cubic CaO3Ti (No. 221) by WC -> cell volume per atom 11.4 Å3/atom; vs experimental value: CaO3Ti (Pnma): volume 11.17 Å³/atom (diffraction)
orthorhombic B2Ru, -1.6% uniaxial strain along [100] by DFT-PBEsol -> lowest Γ-point phonon frequency excluding acoustic modes (imaginary reported as negative) 141.6 cm-1
Ge2N2O (Cmc21), -3.6% biaxial strain in the (100) plane, other dimensions held by SevenNet-l3i5 (machine-learned potential) -> strain energy 22.54 meV per atom, mean in-plane stress σ∥ (positive = tensile) -7.254 GPa
intermetallic Fe3Ni2 (No. 123) by DFT-PBE -> maximum spin magnetic moment on a single atom 2.636 Bohr magnetons; vs experimental value: Fe0.6Ni0.4 (alloy, Fm-3m): ordered moment 2.44 μB (polycrystal, for Fe, 298 K, disordered, neutron scattering)
geikielite (MgO3Ti) by DFT-PBE -> cell parameter a 5.096 angstrom, cell parameter along the c axis 14.02 angstrom, density ρ 3.797 g/cc, average distance from each atom to its closest neighbor 1.913 angstrom; vs experimental value: a = 5.054, c = 13.905 Å (geikielite, powder, 298 K, after cooling from 890 C, X-ray diffraction), density 4 g/cm³ (hexagonal, approximate)
RbNaHI (P4mm) by SevenNet-l3i5+D3(BJ) (machine-learned potential) -> heat of formation -0.85 eV per atom
Li2Ba2PAs (Pmm2) by PET-MAD-S 1.6 (machine-learned potential) -> cell volume per atom 26.3 Å3/atom
Cu6S5Se (No. 8), -0.8% biaxial strain in the (010) plane by DFT-r2SCAN -> cell volume per atom 17.0 Å3/atom
ordered Ge0.5Si0.5O2 (No. 82), -3% biaxial strain in the (001) plane by PBE0 (remark: doubtful: it includes the strain energy of another functional's geometry) -> strain energy 6.887 meV per atom
B2C2NiY (No. 139) by DFT-PBE -> heat of formation -0.11 eV per atom
SnGeSb4Te8 (Cm), -1% biaxial strain in the (100) plane by PET-OMAD-S+D3(BJ) (machine-learned potential) -> cell volume per atom 28.7 Å3/atom
PrNi2B2C (I4/mmm), +2.4% biaxial strain in the (110) plane by DFT-PBEsol -> cell parameter a 3.606 angstrom, cell parameter along the c axis 10.31 angstrom, density ρ 7.239 g/cc, average distance from each atom to its closest neighbor 1.869 angstrom, min. B–1NN distance 1.509 angstrom, maximum distance from B to its first-shell neighbors 1.509 angstrom; vs experimental value: unstrained PrNi2B2C (tetragonal body-centred borocarbide, I4/mmm): a = 3.7, c = 9.989 Å (single crystal, single-crystal X-ray diffraction)
cesium lead tin bromide (CsPbSnBr5) (No. 69) by PET-MAD-S 1.6 (machine-learned potential) -> cell volume per atom 35.5 Å3/atom
intermetallic TiCoCu2 (No. 47), +0.75% uniaxial strain along [100] by DFT-PBE -> net magnetization 0.09 μB per atom
ordered Mg0.5Zn0.5In2O4 (No. 216) by DFT-PBE (remark: doubtful) -> directional harmonic mean hole mass ⟨1/mh*⟩⁻¹ 1.669 mₑ
ordered W0.5Mo0.5O3, nanosheet, -1% biaxial strain in its plane by DFT-HSE06 -> calculated direct gap Eg,dir 3.374 eV
Cu2InAlO4 (C2/m) by SevenNet-l3i5 (machine-learned potential) -> heat of formation -1.56 eV per atom
anatase TiO2 (I41/amd), +2% uniaxial strain along [110], other dimensions held by Buckingham (force field) -> lowest Γ-point phonon frequency excluding acoustic modes (imaginary reported as negative) 218.9 cm-1
ordered Zr0.75Hf0.25O2 (No. 38), -3% uniaxial strain along [100] by SevenNet-0 (machine-learned potential) -> cell volume per atom 11.5 Å3/atom
strontium magnesium antimonide (SrMg2Sb2) (No. 164) by DFT-PBE -> directional harmonic mean hole mass ⟨1/mh*⟩⁻¹ 0.224 mₑ
Cd3S2Se (P3m1), -3% biaxial strain in the (10-10) plane, other dimensions held by DFT-PBEsol -> directional harmonic mean hole mass ⟨1/mh*⟩⁻¹ 0.293 mₑ, strain energy 20.89 meV per atom, mean in-plane stress σ∥ (positive = tensile) -4.382 GPa
lithium tantalum oxide (Li3TaO4) (No. 31), +0.5% uniaxial strain along [001] by DFT-PBEsol -> strain energy 0.028 meV per atom, applied uniaxial stress (σ > 0 for tension) 0.109 GPa
SnSi3O8 (C2/m), -2% biaxial strain in the (010) plane by DFT-PBEsol -> static dielectric constant 12.6
hafnium niobium sulfide (HfNbS4), nanosheet by DFT (LDA) -> work function Φ 5.66 eV
CuGaAl (F-43m) by DFT-PBEsol -> lowest Γ-point phonon frequency excluding acoustic modes (imaginary reported as negative) 193.5 cm-1
Ag2Br2INa (No. 156), +3% biaxial strain in the (11-20) plane by DFT-PBEsol -> calculated direct gap Eg,dir 1.095 eV
ordered CoSi0.25Ge0.75 (No. 8) by r2SCAN+rVV10 -> heat of formation -0.15 eV per atom
MoSe2, sheet, +1% biaxial strain in its plane by revPBE -> calculated direct gap Eg,dir 1.312 eV
ordered CuIn0.5Ga0.5O2 (No. 12) by DFT-r2SCAN (remark: doubtful) -> directional harmonic mean hole mass ⟨1/mh*⟩⁻¹ 2.931 mₑ
H2INaO2 (No. 63) by SevenNet-0 (machine-learned potential) (remark: doubtful: it relaxed to a cell whose proportions differ from the given one's by over 8%; without LO-TO splitting) -> highest-frequency Γ mode without LO–TO splitting 1638 cm-1
Ba2SnRuO6 (C2/m) by DFT-PBE -> maximum spin magnetic moment on a single atom 1.374 Bohr magnetons
HgIPZn (No. 25), -1% biaxial strain in the (001) plane by DFT-PBEsol -> directional harmonic mean hole mass ⟨1/mh*⟩⁻¹ 0.352 mₑ, strain energy 1.420 meV per atom, mean in-plane stress σ∥ (positive = tensile) -0.787 GPa